DFT results

## trigonal ordered Ge0.125Si0.875 in P3m1, no. 156
GFN1-xTB (tight binding) results
cell volume per atom: 22.3 Å^3/atom

## trigonal ScAlAs2 (scandium aluminum arsenide) in P3m1, no. 156
PBE results
cell volume per atom: 26.2 Å^3/atom

## beta-FeB in Pnma, spins ferromagnetic
PBEsol results
cell volume per atom: 7.8 Å^3/atom
experimental value: FeB (Pnma): volume = 8.23 Å³/atom (300 K, diffraction)

## rhombohedral Ge3Si11 in R3m, no. 160, uniaxial strain ε = -0.5% along [0001]
revTPSS results
cell volume per atom: 20.6 Å^3/atom

## orthorhombic ordered ZnS0.5Se0.5 in Amm2, no. 38
LDA results
cell volume per atom: 18.9 Å^3/atom

## tetragonal CuGe3Se3Te in P4/mmm, no. 123
MACE-MPA-0 (machine-learned potential) results
cell volume per atom: 22.2 Å^3/atom

## Zr2GeSiO8 in I-4
r2SCAN results
cell volume per atom: 10.2 Å^3/atom

## orthorhombic HgZn3Se2Te2 in Pmm2, no. 25, uniaxial strain ε = +1.5% along [100]
Stillinger-Weber (force field) results
cell volume per atom: 26.9 Å^3/atom

## rhombohedral Pb7Si3 (lead silicide) in R3m, no. 160
SevenNet-l3i5 (machine-learned potential) results
cell volume per atom: 35.6 Å^3/atom

## orthorhombic KScSn2O6 (potassium scandium tin oxide) in Amm2, no. 38, under 10 GPa
PBE results
cell volume per atom: 12.8 Å^3/atom

## tetragonal CuCd2GaS4 (copper cadmium gallium sulfide) in I-42m, no. 121, (100) plane strained biaxially by -3.6%
r2SCAN results
cell volume per atom: 21.2 Å^3/atom

## rhombohedral InScO3 (indium scandium oxide) in R3, no. 146
PBE results
cell volume per atom: 13.4 Å^3/atom

## Ir
WC results
cell volume per atom: 14.1 Å^3/atom
experimental value: volume = 14.15 Å³/atom (diffraction)

## tetragonal CaCu2Si2 (calcium copper silicide) in I4/mmm, no. 139
SevenNet-l3i5 (machine-learned potential) results
cell volume per atom: 16.3 Å^3/atom
experimental value: volume = 16.32 Å³/atom (diffraction)

## tetragonal InZn4As3 (indium zinc arsenide) in P4/mmm, no. 123
PBEsol results
cell volume per atom: 20.2 Å^3/atom

## triclinic AsNbO4 in P-1, no. 2
PBEsol results
cell volume per atom: 13.4 Å^3/atom

## rhombohedral CsLaS2 (cesium lanthanum sulfide) in R-3m, no. 166
PBE+D3 results
cell volume per atom: 32.7 Å^3/atom

## Pt2Cu3 in R-3m, +2% biaxial strain in the (11-20) plane
PBE results
cell volume per atom: 14.0 Å^3/atom

## trigonal CaMn2SbBi in P3m1, no. 156
LDA results
cell volume per atom: 23.4 Å^3/atom

## ScBiAl2O6 in I-42m, at 10 GPa
LDA results
cell volume per atom: 9.4 Å^3/atom

## monoclinic Sn3PtTe8 (tin platinum telluride) in C2/m, no. 12
r2SCAN+rVV10 results
cell volume per atom: 29.3 Å^3/atom

## hexagonal Ag-Cu-Sn compound Ag2CuSn3 in P6_3/mmc, no. 194
PBEsol results
cell volume per atom: 21.0 Å^3/atom

## monoclinic In4Ga3AlN8 (indium gallium aluminum nitride) in Pm, no. 6, (001) plane strained biaxially by +2%
PET-OMAD-S (machine-learned potential) results
cell volume per atom: 13.5 Å^3/atom

## monoclinic ordered NiGe0.5Si0.5 in P2_1/m, no. 11
SevenNet-0 (machine-learned potential) results
cell volume per atom: 12.9 Å^3/atom